Calculations on Ga4PN3 (Cm) with PBEsol yield a longitudinal speed of sound in a polycrystal of 6.697 km/s, a transverse speed of sound in a polycrystal of 3.773 km/s and an elastic Debye temperature of 527.0 K.

With rVV10, we obtain for rhombohedral BiSbAs₂ (R3m, #160) (-1% strain applied along the [11̄00] axis) (remark: without LO-TO splitting) a top optical phonon of 203 cm⁻¹.

Calculations on cubic TaCo₂Al (Fm3̄m, #225) (-2.25% strain applied along the [110] axis) with PBEsol yield a density of states within about 0.2 eV of the Fermi level of 0.489 states/eV per atom, a mean Fermi velocity of 2.768 10⁵ m/s, a spin polarisation near the Fermi level of 10.81 %, a largest spin moment on one atom of 0.967 μB, an energy relative to the unstrained cell of 6.062 meV/atom and a uniaxial stress, positive in tension of -6.314 GPa. In experiments on unstrained TaCo2Al (Fm-3m), the ordered moment is 0.75 μB (for Co).

With PBEsol, we obtain for Rb2AuI (Cmcm) an energy of formation of -0.88 eV per atom.

Calculations on tetragonal Ni₃Pd (I4/mmm, #139) with PBEsol yield an elastic constant C12 of 188.9 GPa, an elastic constant C13 of 177.2 GPa, an elastic constant C33 of 301.0 GPa, an elastic constant C44 of 121.6 GPa, a largest spin moment on one atom of 0.720 μB and a Poisson's ratio (Hill average) of 0.319.

With HSE06, we obtain for trigonal SrOsIrSe₆ (P312, #149) an elastic constant C33 of 95.60 GPa, an elastic constant C44 of 43.40 GPa, a Poisson's ratio (Hill average) of 0.307, a longitudinal speed of sound in a polycrystal of 4.197 km/s, a transverse speed of sound in a polycrystal of 2.213 km/s and an elastic Debye temperature of 260.4 K.

With r2SCAN, we obtain for copper a density of states within about 0.2 eV of the Fermi level of 0.285 states/eV per atom, a mean Fermi velocity of 11.41 10⁵ m/s, a Drude plasma energy (mean over directions) of 9.270 eV and a resistivity times mean free path, ρλ (mean over directions) of 6.568 10⁻¹⁶ Ω m². In experiments on it, the plasma energy is 8.8 eV (Drude fit to optical data).

Calculations on rhombohedral V₂CO (R3m, #160) with WC yield a density of states within about 0.2 eV of the Fermi level of 0.663 states/eV per atom and a mean Fermi velocity of 3.192 10⁵ m/s.

Calculations on trigonal YBiCu₂O₄ (P3̄m1, #164) (superlattice, 1/1 stacking) with r2SCAN yield a mean electron mass of 0.63 electron masses.

Calculations on tetragonal lead bismuth oxyiodide (I4mm, #107) with HSE06 yield a calculated smallest direct gap of 3.100 eV and a median energy of the optical transitions of 6.274 eV.

Calculations on tetragonal K₂GaF₅ (P4/mmm, #123) with PET-MAD-S 1.6 (machine-learned potential) yield a lowest optical phonon at the zone centre (negative if imaginary) of 79.13 cm⁻¹.

Calculations on AlSb (F-43m) with r2SCAN yield a lattice constant a of 6.184 Å, a density of 4.179 g/cm³, a mean distance to the nearest neighbour of 2.678 Å, a shortest distance from Al to its first shell of neighbours of 2.678 Å and a longest distance from Al to its first shell of neighbours of 2.678 Å. Experimentally, it has a = 6.136 Å (sphalerite, 298 K) and a density of 4.26 g/cm³ (300 K).

With r2SCAN, we obtain for Nb3Mo5 (P-4m2) a density of 9.615 g/cm³, a mean distance to the nearest neighbour of 2.764 Å, a lattice constant a of 4.525 Å, a lattice constant c of 6.397 Å and a mean distance from the Nb site to its 8 nearest neighbours of 2.774 Å.

Calculations on trigonal Sr₂CN₂F₂ (P3̄m1, #164) with HISS yield a volume of 16.7 Å³ per atom.

With r2SCAN, we obtain for tetragonal TaWGeSi₃ (P4mm, #99) (under biaxial strain of -1.6% in the (100) plane) a lowest optical phonon at the zone centre (negative if imaginary) of 141.2 cm⁻¹.

With r2SCAN, we obtain for orthorhombic MnOs₂Al₃ (Cmmm, #65) (fixed MnFe₂Al₃ cell) a net moment of 0.00 μB per atom.

With GFN1-xTB (tight binding), we obtain for TaSi3C4 (P3m1) a density of states within about 0.2 eV of the Fermi level of 0.355 states/eV per atom.

Calculations on BaCa2I5Br (Cm) with PBEsol yield a mean electronic relative permittivity of 3.687 and a long-wavelength refractive index (mean over directions) of 1.920.

With B1WC, we obtain for Ga5N2As3 (I-4m2) a calculated band gap of 0.82 eV.

With PBEsol, we obtain for SrMoS4 (I41/a) a bulk modulus of 38 GPa.

Calculations on orthorhombic SrPd₂In₅ (Immm, #71) with r2SCAN yield an elastic Debye temperature of 224.2 K.

Calculations on tetragonal CsLiMnTe₂ (I4̄m2, #119) with r2SCAN (remark: not the ground state) yield a mean electron mass of 1.08 electron masses.

With PBEsol, we obtain for trigonal In₆P₃As₂Sb (P3m1, #156) a bulk modulus of 57 GPa.

With CHGNet 0.3.0 (machine-learned potential), we obtain for L11 CuNi (R-3m) (remark: without LO-TO splitting) a top optical phonon of 229 cm⁻¹.